Simulation summary

ordered PtSe1.2Te0.8 (P3m1), at 0.5 GPa by optB88-vdW => calculated Eg 0.00 eV
alpha-Ga2O3, -1.2% biaxial strain in the (10-10) plane by GFN1-xTB (tight binding) => mean atomic volume 10.3 A^3/atom; vs experimental value: unstrained Ga2O3 (C2/m): volume = 10.44 Å³/atom (273 K, diffraction)
TaWGeSi3 (P4mm) by PET-MAD-S 1.6 (machine-learned potential) (remark: without LO-TO splitting) => highest optical phonon frequency at Γ 362 cm⁻¹
ordered Mo0.75W0.25N2 (P-6m2) by r2SCAN => ⟨ε∞⟩ 14.42, long-wavelength index of refraction (isotropic average) 3.798
O2 Pb1 Sr1 (Pmc2_1) by rVV10 => electron band mass 0.26 m₀
AgHfNbO5 (C2/c) by PBEsol => ⟨ε∞⟩ 4.406, long-wavelength index of refraction (isotropic average) 2.099
Ir1 P1 S1 (P2_13) by HSE03 (remark: without LO-TO splitting) => highest optical phonon frequency at Γ 490 cm⁻¹
Br6 Ti1 Y1 (R3) by rVV10 (remark: doubtful: the cell and its end members may not have kept one structure) => mixing energy relative to YBr3 and TiBr3 in the R-3 structure 23.84 meV atom⁻¹